Calculated properties

compound, space group, functional, V/N [Å3/atom], expt.
tantalum hemicarbide (Ta₂C), #60, r²SCAN, 13.8, "Ta2C (P-3m1): volume = 13.77 Å³/atom (293 K, diffraction)"
rocksalt potassium fluoride, -, r²SCAN, 18.8, volume = 19.11 Å³/atom (diffraction)
K₃WO₅, #129, r2SCAN+U, 20.4, -
Cu₂HgSiTe₄, #62, r2SCAN+rVV10, 27.7, -
GaAlAs₂O₈, #2, r2SCAN+rVV10, 9.2, -
Dy₁₅AsO₂₄, #1, r²SCAN, 14.9, -
RaCN₂, #166, r2SCAN+rVV10, 21.8, -
ZnAlSbTe, #31, r2SCAN+rVV10, 28.6, -
AgGa₁₁O₁₂F₁₂, #5, r2SCAN+rVV10, 10.7, -
MnAs₂O₆, #162, r2SCAN+U, 10.5, -
In₂Ti₃O₇, #11, rev-vdW-DF2, 14.3, -
MgMoN₂, #187, r2SCANh, 9.7, "MgMoN2 (P63/mmc): volume = 9.68 Å³/atom (298 K, diffraction)"
LiMg7GeV15O32, R3, r2SCAN+U, 10.6, -
CsBe₂Al₇V₂O₁₈, #166, r²SCAN, 11.1, -
Y₆IrAl, #26, r²SCAN, 28.6, -
Ba₂Sb, #139, GGA-PBEsol, 41.0, -
Sr₂Bi₂O₅, #147, r2SCAN+rVV10, 20.5, -
ordered NiGe₀.₈Si₀.₂, #14, r²SCAN, 13.0, -
Lu₃TaV₇SiO₂₄, #1, HSE, 11.5, -
TlAlW2O8, P-3m1, r2SCAN+rVV10, 16.1, -
NaBi2FeO6, R3, r2SCAN+U+rVV10, 13.3, -
radium sulfide (RaS), #63, HSE06+D3, 31.1, -
KSr2Hf2TiON5, P4/nmm, r²SCAN, 16.1, -
GeSbTe₂I, #150, r2SCAN+rVV10, 33.5, -
Hf₈Cd₂Al₂N₅, #160, r²SCAN, 15.3, -
CsTa₄Te₆, #2, r2SCAN+rVV10, 32.9, -
Ti₂O₂(SO₄)(OH)₂·2H₂O, #15, r²SCAN, 10.9, -
ZrTe₂O₈, #12, r²SCAN, 13.1, -
ordered AlAs₀.₅P₀.₅, #122, r2SCAN+rVV10, 21.5, -
KTiON, #24, r²SCAN, 16.6, -
Y₃O₄I, #123, r²SCAN, 18.0, -
Sc2Hf3Ge4, Pnma, r²SCAN, 19.2, -